| formula | space group | case | functional | remark | result | measured |
|---|---|---|---|---|---|---|
| AgCuIn2S4 | I-4 | neutral missing In atom (site 1 of 2), 32-atom host supercell, chemical potentials taken from the elemental phases | GGA-PBE | - | formation energy 3.22 eV | - |
| CsNa3O2 (100) surface | C2/m | 20.1-Å-thick slab | GGA-PBEsol | - | mean distance to the nearest neighbour 2.367 Å; distance between the film's outermost nuclei 18.03 Å; shortest distance between two atoms 2.254 Å | - |
| Pd2Si | Pnma | Au dopant on a Pd site (4-fold site), 1-in-16 replacement | GGA-PBEsol | - | substitution energy 1.34 eV | - |
| Ga4Te2SeS | - | nanosheet | DFT-LDA | doubtful | ionization energy 5.12 eV | - |
| TlBiSeTe | R3m | neutral missing Bi atom, 28-atom host supercell, chemical potentials taken from the elemental phases | WC | doubtful | formation energy 2.73 eV | - |
| BN | Fmm2 | sheet, 3 layers | LAK | doubtful: it includes the strain energy of another functional's geometry | cleavage energy 0.13 J/m2 | - |
| beta-Si3N4 | - | neutral missing N atom (site 2 of 2), 28-site supercell | HSE | - | computed widest gap near the Fermi level 3.027 eV; computed gap between filled and empty levels 0.000 eV; net spin moment of the cell 1 μB; largest spin moment on one atom 0.109 μB | undoped Si3N4 (amorphous): band gap 5.0 eV (298 K) |
| Ga2AlSb3 (100) surface | Imm2 | 4.4-Å-thick slab | GGA-PBE | - | mean distance to the nearest neighbour 2.645 Å; distance between the film's outermost nuclei 2.830 Å; shortest distance between two atoms 2.643 Å | - |
| InN | F-43m | neutral N vacancy, 32-atom cell, N-rich | r²SCAN | - | formation energy 1.76 eV | - |
| MgCdZnO3 | P3m1 | Cu dopant on a Mg site, -1% (0001) epitaxial strain, dopant fraction 1/4 | HSE | doubtful: the cell's symmetry or starting geometry may have kept it from a lower structure | computed widest gap near the Fermi level 0.858 eV; computed gap between filled and empty levels 0.000 eV | - |
| Mg6SbP2As | C2/m | - | PET-OMat-S (machine-learned potential) | - | volume 23.9 Å³/atom | - |
| AlGa3P2As2 | Fmm2 | - | GFN1-xTB (tight binding) | - | energy of mixing from Al2PAs and Ga2PAs in the P-4m2 structure -29.90 meV/atom | - |
| MgZn3SnSiO8 | R3m | - | GGA-PBEsol | - | static dielectric constant 14.3 | - |
| NaZnSb | P4/nmm | Au dopant on a Zn site, 1-in-8 replacement | GGA-PBEsol | - | density of states within about 0.4 eV of the Fermi level 0.173 states/eV per atom | - |
| beta-ZrSi | Cmcm | - | GGA-PBE | doubtful: the average over energy may be far from the value at the Fermi level itself, and can even change the other way | density of states within about 0.4 eV of the Fermi level 0.324 states/eV per atom | - |
| Li2CdSiGe2 (11-20) surface | R3m | 4.3-Å-thick slab | GGA-PBE | - | ionization energy 3.91 eV | - |
| KBiS2 (11-20) surface | R-3m | 10.2-Å-thick slab | r2SCAN+rVV10 | - | electron affinity 3.07 eV | - |
| BaSrZrTiO6 | Pmmm | - | MACE-MPA-0+D3(BJ) (machine-learned potential) | - | volume 13.6 Å³/atom | - |
| stishovite (SiO2) | P42/mnm | (001) surface, 6.7 Å film | r2SCAN+D3(BJ)-ATM | - | electron affinity 3.86 eV | SiO2 (phase not stated): electron affinity 0.9 eV |
| TiCoGe | P-62m | - | GGA-PBE | - | net magnetic moment 0.09 μB/atom | - |
| CsCdBr3 | P63/mmc | - | HSE06@PBE | - | computed widest gap near the Fermi level 4.059 eV; computed gap between filled and empty levels 4.059 eV | optical gap 4.1 eV (experimental value quoted from earlier work) |
| delafossite InCuO2 (10-10) surface | R-3m | 3.9-Å-thick slab | GGA-PBE | - | work function 5.57 eV | - |
| Cd5ZnSe3Te3 | Cm | neutral missing Cd atom (site 1 of 5), 36-atom host supercell, chemical potentials taken from the elemental phases | GGA-PBEsol | - | formation energy 2.62 eV | - |
| HfZrC (100) surface | Pmn2_1 | 6.6-Å-thick slab | GGA-PBEsol | - | density of states within about 0.2 eV of the Fermi level 0.686 states/eV per atom | - |
| TaRuO4 | Cmmm | - | DFT-LDA | - | computed band gap 0.00 eV | - |
| HfNb2TiO8 | Cmm2 | - | SevenNet-l3i5 (machine-learned potential) | - | formation energy -2.81 eV/atom | - |
| theta-Al2O3 (100) surface | C2/m | 22.9-Å-thick slab | GGA-PBEsol | - | electron affinity 2.58 eV | Al2O3 (phase not stated): electron affinity 1.92 eV |
| B1 ZrN | - | - | GGA-PBEsol | - | density of states within about 0.4 eV of the Fermi level 0.321 states/eV per atom | - |
| Ta2VC3 | P-3m1 | - | GGA-PBE | without LO-TO splitting | highest zone-center phonon frequency 659 cm-1 | - |
| 1T-SnS2 | - | Al dopant on a Sn site, -1.2% (0001) epitaxial strain, dopant fraction 1/9 | MACE-MPA-0 (machine-learned potential) | doubtful: it includes the strain energy of another functional's geometry | substitution energy -0.90 eV | - |
| CdInAlO4 | R3m | Hg dopant on an In site, biaxially strained by +1.5% in the ordered crystal's own (0001) plane, 1 out of 4 | GGA-PBEsol | - | substitution energy 4.46 eV | - |
| matlockite-type SrFBr | P4/nmm | (100) surface, 6.3 Å film | GGA-PBEsol | - | ionization energy 5.51 eV | - |